Simulation summary

1. TaCoSi (Pnma, orthorhombic): HSEsol density of states within about 0.4 eV of the Fermi level 0.213 states/eV per atom
2. cristobalite-type PNO (I212121, orthorhombic): vdW-DF calculated widest gap near the Fermi level 5.262 eV, calculated gap between filled and empty levels 5.262 eV
3. Ba3SrTa2O9 (P-3m1): PBEsol volume 15.4 Å³ per atom [experiment: Ba3SrTa2O9 (P63/mmc): volume 16.34 Å³/atom (diffraction)]
4. Rh2CuAl (Fm-3m, cubic): PBEsol density of states within about 0.4 eV of the Fermi level 0.951 states/eV per atom
5. (110)-oriented Au5In2 surface (C2/c, monoclinic), 9.6 Å thin film: PBEsol density of states within about 0.2 eV of the Fermi level 0.332 states/eV per atom
6. ZrTiCSe (P63mc, hexagonal), Ti_i× center, 32-atom simulation cell, with respect to the elemental phases: r2SCAN+SOC formation energy 4.43 eV
7. (11-20)-oriented BaSrNCl surface (R3m, rhombohedral), 3.9 Å thin film: PET-OMAD-S (machine-learned potential) surface energy 0.41 J/m²
8. (001)-oriented scheelite-type ErCrO4 surface, 5.6 Å thin film: PBEsol mean distance to the nearest neighbour 1.773 Å, distance between the film's outermost nuclei 4.597 Å, shortest distance between two atoms 1.653 Å
9. TiNbC2 (P4/mmm, tetragonal), Ti_Nb× center, supercell of 32 atoms: r2SCAN mean outward shift of the defect site's first shell of neighbours -0.019 Å, largest shift of a host atom 0.022 Å
10. (110)-oriented Pt2Pd surface (I4/mmm, tetragonal), 5.9 Å thin film: HSE06 (remark: doubtful: it includes the strain energy of another functional's geometry) surface energy 1.87 J/m²
11. Ni5Ga4Al (P4/mmm, tetragonal): LDA (remark: doubtful: it includes the strain energy of another functional's geometry) formation energy -0.47 eV per atom
12. Mn3Ga (P21/m), Al substituting for Ga, 1 in 8: PBEsol+DMFT largest lasting moment of a d shell in the paramagnet 1.712 μB, largest instantaneous moment of a d shell 2.552 μB
13. In2SeS (P63mc, hexagonal): rVV10 volume 29.0 Å³ per atom
14. (100)-oriented AuAsO4 surface (I-4, tetragonal), 6.0 Å thin film: HSE06 electron affinity 5.50 eV
15. W2TiMoS8 (Pmm2), neutral S vacancy (next to 1 Mo and 2 W), 24-atom cell: r2SCAN+SOC density of states within about 0.4 eV of the Fermi level 0.304 states/eV per atom
16. BaBi2O4 (C2/m, monoclinic): PBEsol+D3 mean electron effective mass 0.43 electron masses
17. In3Te4 (R-3m, rhombohedral), Sn_In center (site 1 of 2), 1 out of 12: r2SCAN+D3(BJ) (remark: doubtful) density of states within about 0.4 eV of the Fermi level 0.213 states/eV per atom
18. (010)-oriented GaAl2PSb2 surface (Cm, monoclinic), 8.4 Å thin film: HSE06 electron affinity 3.95 eV
19. Pb5SnSe6 (P-3m1, trigonal), V_Pb× center (site 2 of 3), supercell of 36 atoms: HSE12s (remark: doubtful: a hybrid seldom loses a moment, so this one has probably kept a false state from its start) calculated widest gap near the Fermi level 0.672 eV, net spin moment of the cell 0.000 μB, largest spin moment on one atom 0.000 μB
20. HfO2 (Pmn21), (100) surface, 6.8 Å film: MS1 (remark: doubtful: it includes the strain energy of another functional's geometry) surface energy 1.53 J/m²
21. TiPSe (Immm, orthorhombic): v2-sregTM density of states within about 0.2 eV of the Fermi level 0.175 states/eV per atom
22. GaBPSb (Cm, monoclinic), Si_P center (next to 1 B), 1 out of 6: r2SCAN+SOC density of states within about 0.4 eV of the Fermi level 0.109 states/eV per atom
23. HfFeRhAl, slab cut parallel to the (110) plane, film thickness ~9 Å: HSE12 (remark: doubtful) work function 4.16 eV
24. (100)-oriented Sr2CuGe2O7 surface (P-421m, tetragonal), 4.1 Å thin film: PBEsol+DMFT calculated band gap 3.96 eV
25. (110)-oriented ScZrRuGa surface (P4mm, tetragonal), 11.5 Å thin film: HSE06 work function 4.25 eV
26. (10-10)-oriented C14 Laves phase ScTc2 surface, 13.5 Å thin film: r2SCAN mean distance to the nearest neighbour 2.650 Å, distance between the film's outermost nuclei 11.90 Å, shortest distance between two atoms 2.371 Å
27. Mo2Ga2C (P63/mmc, hexagonal): GAM elastic constant C33 363.6 GPa, elastic constant C44 45.41 GPa, Poisson's ratio (Hill average) 0.290
28. MgNi4Al8 (C2/m, monoclinic), Mg_Ni× center, supercell of 26 atoms: MGGAC density of states within about 0.4 eV of the Fermi level 0.277 states/eV per atom
29. Hf6MnAs2 (P-62m): PBEsol+SOC net magnetic moment 0.12 μB per atom
30. (11-20)-oriented RbGdO2 surface (R-3m, rhombohedral), 7.0 Å thin film: HSE06 calculated band gap 3.02 eV
31. HfV8W3 (P3m1, trigonal): HISS density of states within about 0.4 eV of the Fermi level 0.377 states/eV per atom
32. TiNi2Cu (P4/mmm), (110) surface, 4.3 Å film: PBEsol density of states within about 0.2 eV of the Fermi level 0.567 states/eV per atom